δ-MgB2H8: theory against experiment

### Lattice constant a
| source | value | notes |
|---|---|---|
| DFT-r2SCAN | 5.767 Å | calculated |
| lab | 5.44 Å | synchrotron powder X-ray diffraction |
| lab | 5.436 Å | δ |

### Density
| source | value | notes |
|---|---|---|
| r2SCAN+rVV10 | 0.97 g/cm³ | calculated |
| DFT-r2SCAN | 0.95 g/cm³ | calculated |
| lab | 0.987 g/cm³ | δ |

### Lattice constant c
| source | value | notes |
|---|---|---|
| DFT-r2SCAN | 5.586 Å | calculated |
| lab | 6.15 Å | synchrotron powder X-ray diffraction |
| lab | 6.147 Å | δ |